Computed values

Au5In in No. 189 / PBEsol (remark: without LO-TO splitting) / highest Γ-point phonon frequency 150 1/cm
ScTiN2 in No. 166 / PBEsol / ΔE_f -2.01 eV atom⁻¹
La2TiTe in R-3m / PBEsol (remark: not the ground state) / density of states N(E) averaged over approximately E_F ± 0.2 eV 1.577 states/eV per atom / avg. Fermi velocity v_F 1.592 10⁵ m/s / spin polarization around the Fermi energy 54.11 % / polycrystalline shear modulus in the Voigt-Reuss-Hill approximation 12.18 GPa / Young's modulus (Voigt–Reuss–Hill average) 33.48 GPa / elastic tensor component C11 59.60 GPa
Mg2LiGaS4 in I-42m / PBE0 / calculated E_gap 5.07 eV
In2CN2O2 in No. 194 / HLE16 / calculated minimum direct band gap 2.885 eV
Ba2MnZn2Sb2O2 in No. 139 / optB88-vdW (remark: doubtful: it includes the strain energy of another functional's geometry) / ΔE_f -1.33 eV atom⁻¹
CoMn7 in No. 225 / AM05 (remark: doubtful: it includes the strain energy of another functional's geometry) / ΔE_f -0.01 eV atom⁻¹
Ba2Y2Ag2S2TeSe3 in Cm / r2SCAN / ε_s 15.9
Fe3MnB2 in No. 42 / HSE06 / density of states N(E) averaged over approximately E_F ± 0.2 eV 0.317 states/eV per atom / spin polarization around the Fermi energy -22.84 % / maximum local spin moment 3.303 μB
Fr2Li3I5 in No. 12 / PBEsol / V/N 38.3 Å^3/atom
InSbS3 in No. 36, +1.2% uniaxial strain along [010] / PET-OMat-S+D3(BJ) (machine-learned potential) / V/N 23.6 Å^3/atom
In4AlAs2P3 in No. 44 / LDA / hole effective mass m_h* harmonically averaged over directions 0.104 m_e
GaAlB2Sb4 in No. 25, +3% biaxial strain in the (001) plane / r2SCAN / V/N 24.3 Å^3/atom
Hf2ZrTiN4 in No. 187 / PET-MAD-S 1.6 (machine-learned potential) / B_0 233 GPa
LiZrNO in No. 59 / PBEsol+U / CBM effective mass 0.67 m_e
CSi3 in No. 160 / r2SCAN / density of states N(E) averaged over approximately E_F ± 0.2 eV 0.156 states/eV per atom / avg. Fermi velocity v_F 6.692 10⁵ m/s
Y2OsAgC in No. 123 / MACE-MPA-0 (machine-learned potential) / B_0 114 GPa
LaGa2Cu3O6 in C2/m / PBEsol (remark: doubtful: it relaxed to a cell whose proportions differ from the given one's by over 8%) / CBM effective mass 0.54 m_e
SrNiCl6 in No. 166 / HSE06 (remark: doubtful: it relaxed to a cell whose proportions differ from the given one's by over 8%) / ΔE_f -1.23 eV atom⁻¹
Sr2AlTaO6 in R-3, on the lattice of Ca2AlTaO6 / r2SCAN (remark: without LO-TO splitting) / highest Γ-point phonon frequency 938 1/cm
PdSb2 in No. 58, +2.4% uniaxial strain along [010] / vdW-DF3-opt2 / V/N 24.3 Å^3/atom [expt.: unstrained PdSb2 (Pa-3): volume 22.51 Å³/atom (diffraction)]
Ba2TiSnS6 in No. 225 / MACE-MPA-0 (machine-learned potential) / polycrystalline shear modulus in the Voigt-Reuss-Hill approximation 30.40 GPa / Young's modulus (Voigt–Reuss–Hill average) 79.02 GPa / elastic tensor component C11 105.8 GPa / elastic tensor component C12 45.79 GPa / elastic tensor component C44 30.66 GPa / Poisson's ratio (Hill) 0.300
AuCd-type MoPt / r2SCAN / maximum first-shell bond length around platinum 2.832 Å
NaIrTe2 in No. 194, -1.5% biaxial strain in the (0001) plane / PBEsol / V/N 25.4 Å^3/atom
Ti2GaN in No. 160 / MACE-MPA-0 (machine-learned potential) / V/N 13.1 Å^3/atom
HfNbC2 in No. 160 / HSE06 / density of states N(E) averaged over approximately E_F ± 0.2 eV 0.403 states/eV per atom / avg. Fermi velocity v_F 3.928 10⁵ m/s / polycrystalline shear modulus in the Voigt-Reuss-Hill approximation 126.5 GPa / Young's modulus (Voigt–Reuss–Hill average) 327.9 GPa / elastic tensor component C11 494.6 GPa / elastic tensor component C12 139.2 GPa
Co2AuSn2 in No. 156, at 3 GPa / HSE06 (remark: doubtful) / V/N 18.0 Å^3/atom
TaPt2SSe5 in No. 156, -1.6% biaxial strain in the (0001) plane / r²SCAN+D3(BJ) / calculated E_gap 0.00 eV
HfRuCoAl in No. 216 / LDA (remark: without LO-TO splitting) / highest Γ-point phonon frequency 304 1/cm
SrHfO3 in No. 148, +2% biaxial strain in the (0001) plane / r2SCAN / ε_s 13.4 [expt.: unstrained SrHfO3 (Pnma): static permittivity 31 (ceramic, at 1 MHz)]
InGaSb2O8 in No. 2 / MACE-MPA-0 (machine-learned potential) / V/N 11.9 Å^3/atom
InAsO2 in No. 166 / HSE06 / calculated E_gap 0.00 eV